Computed values

Calculations on ScAlO3 (P3m1, no. 156) (at 10 GPa) with PBEsol (remark: without LO-TO splitting) yield a highest Γ-point phonon frequency of 765 cm-1.

With PET-OMAD-S (machine-learned potential), we obtain for Zn6HgTe7 (R3m, no. 160) (remark: without LO-TO splitting) a highest Γ-point phonon frequency of 198 cm-1.

With PBE, we obtain for ScGaAl2O6 (R3, no. 146) (remark: without LO-TO splitting) a highest Γ-point phonon frequency of 675 cm-1.

When PdS2 (Pbca) is measured, the highest zone-centre phonon is 482 cm⁻¹ (film, 10 nm, polarized Raman). With PET-OMAD-S (machine-learned potential), we obtain for PdS2 (Pa-3, no. 205) (on the lattice of PdSe2) (remark: without LO-TO splitting) a highest Γ-point phonon frequency of 415 cm-1.

With PET-OMat-S (machine-learned potential), we obtain for MnPtNi2 (R-3m) (remark: not the ground state; without LO-TO splitting) a highest Γ-point phonon frequency of 284 cm-1.

In experiments on unstrained SnS2 (P-3m1), the highest zone-centre phonon is 339 cm⁻¹ (single crystal, room-temperature far-infrared reflectivity). With PBE+D3(BJ), we obtain for 4H-SnS2 (-0.8% biaxial strain in the (0001) plane) (remark: without LO-TO splitting) a highest Γ-point phonon frequency of 356 cm-1.

In the lab, Si0.5Ge0.5 (diamond-type random alloy, Fd-3m) shows a highest zone-centre phonon of 490 cm⁻¹ (film, 300 K, Raman scattering). With PET-OMAD-S (machine-learned potential), we obtain for zinc blende SiGe (-2.25% biaxial strain in the (001) plane) (remark: without LO-TO splitting) a highest Γ-point phonon frequency of 419 cm-1.

Calculations on Mg2Zn3O5 (Cm, no. 8) with SevenNet-l3i5 (machine-learned potential) (remark: without LO-TO splitting) yield a highest Γ-point phonon frequency of 563 cm-1.

When PdS (tetragonal PdS, P42/m) is measured, the highest zone-centre phonon is 400.1 cm⁻¹ (ceramic, 10 K, Raman scattering). With PBEsol, we obtain for PdS (P42/mmc, no. 131) (remark: without LO-TO splitting) a highest Γ-point phonon frequency of 410 cm-1.

Experimentally, unstrained HgSe (F-43m) has a highest zone-centre phonon of 133 cm⁻¹ (90 K, Raman scattering). Calculations on zinc blende HgSe (+2.4% biaxial strain in the (111) plane, other dimensions held) with PBEsol (remark: without LO-TO splitting) yield a highest Γ-point phonon frequency of 116 cm-1.

Calculations on ZrHf3O8 (C222, no. 21) with MACE-MPA-0 (machine-learned potential) (remark: without LO-TO splitting) yield a highest Γ-point phonon frequency of 702 cm-1.

With MACE-MPA-0+D3(BJ) (machine-learned potential), we obtain for TiPtS4 (P3m1, no. 156) (remark: without LO-TO splitting) a highest Γ-point phonon frequency of 369 cm-1.

With EAM (force field), we obtain for Fe5Cu3 (I4/mmm) (remark: without LO-TO splitting) a highest Γ-point phonon frequency of 270 cm-1.

With PET-OMAD-S (machine-learned potential), we obtain for Ca6PSbCl6 (P4/mmm, no. 123) (remark: without LO-TO splitting) a highest Γ-point phonon frequency of 317 cm-1.

With MACE-MPA-0 (machine-learned potential), we obtain for CsCl-type GaCo (remark: without LO-TO splitting) a highest Γ-point phonon frequency of 208 cm-1.

Calculations on Hf4Zr2NbN7 (C2/m) with MACE-MPA-0 (machine-learned potential) (remark: without LO-TO splitting) yield a highest Γ-point phonon frequency of 508 cm-1.

Calculations on GaAlAsSb (R3m) (+1.6% biaxial strain in the (0001) plane) with PET-OMAD-S (machine-learned potential) (remark: without LO-TO splitting) yield a highest Γ-point phonon frequency of 348 cm-1.

Calculations on LiBrF6 (R-3) with SevenNet-l3i5 (machine-learned potential) (remark: doubtful: it relaxed to a cell whose proportions differ from the given one's by over 8%; without LO-TO splitting) yield a highest Γ-point phonon frequency of 594 cm-1.

When MgTiO3 (R-3) is measured, the highest zone-centre phonon is 714 cm⁻¹ (powder, 293 K, Raman spectroscopy). With PBE, we obtain for MgTiO3 (P4mm, no. 99) (remark: without LO-TO splitting) a highest Γ-point phonon frequency of 820 cm-1.

Calculations on SnGeS2Se2 (Pm, no. 6) with PBE+D3(BJ) (remark: without LO-TO splitting) yield a highest Γ-point phonon frequency of 328 cm-1.

Experimentally, GaAs (P63mc) has a highest zone-centre phonon of 267 cm⁻¹ (nanostructure, Raman scattering at room temperature). Calculations on WZ GaAs with PET-OMat-S (machine-learned potential) (remark: without LO-TO splitting) yield a highest Γ-point phonon frequency of 252 cm-1.

With PBE, we obtain for Mg2SSe (P-4m2, no. 115) (+3.6% biaxial strain in the (001) plane) (remark: without LO-TO splitting) a highest Γ-point phonon frequency of 303 cm-1.

With LDA, we obtain for TeSe (P3221, no. 154) (+1.6% biaxial strain in the (0001) plane, other dimensions held) (remark: without LO-TO splitting) a highest Γ-point phonon frequency of 172 cm-1.

With PBEsol, we obtain for a nanosheet of SnSe2 (remark: without LO-TO splitting) a highest Γ-point phonon frequency of 260 cm-1.

Calculations on NaAuO2 (C2/m, no. 12) with MACE-MPA-0 (machine-learned potential) (remark: without LO-TO splitting) yield a highest Γ-point phonon frequency of 538 cm-1.

In experiments on unstrained InP (zincblende, F-43m), the highest zone-centre phonon is 308.2 cm⁻¹ (4.2 K, quoted from earlier work). Calculations on cubic InP (F-43m, no. 216) (+2.4% biaxial strain in the (001) plane, other dimensions held) with GFN1-xTB (tight binding) (remark: without LO-TO splitting) yield a highest Γ-point phonon frequency of 307 cm-1.

With PBEsol, we obtain for GaAl3N4 (P3m1, no. 156) (-1.5% biaxial strain in the (0001) plane) (remark: without LO-TO splitting) a highest Γ-point phonon frequency of 823 cm-1.

Calculations on tetragonal LiInO2 (+3.6% biaxial strain in the (100) plane, other dimensions held) with PBEsol (remark: without LO-TO splitting) yield a highest Γ-point phonon frequency of 536 cm-1.

Calculations on GeSe2 (I-42d) (+4.5% uniaxial strain along [001], other dimensions held) with PBE (remark: without LO-TO splitting) yield a highest Γ-point phonon frequency of 275 cm-1.

With CHGNet 0.3.0 (machine-learned potential), we obtain for B2 RuAl (-3% biaxial strain in the (001) plane) (remark: without LO-TO splitting) a highest Γ-point phonon frequency of 179 cm-1.

Calculations on PdTe2 (Pa-3, no. 205) (at 1 GPa) with MACE-MPA-0 (machine-learned potential) (remark: without LO-TO splitting) yield a highest Γ-point phonon frequency of 142 cm-1.

Experimentally, unstrained Te (crystalline tellurium, P3121) has a highest zone-centre phonon of 142 cm⁻¹ (Raman scattering). Calculations on trigonal Te (P3121) (-2% uniaxial strain along [11-20]) with PBE+D3 (remark: without LO-TO splitting) yield a highest Γ-point phonon frequency of 126 cm-1.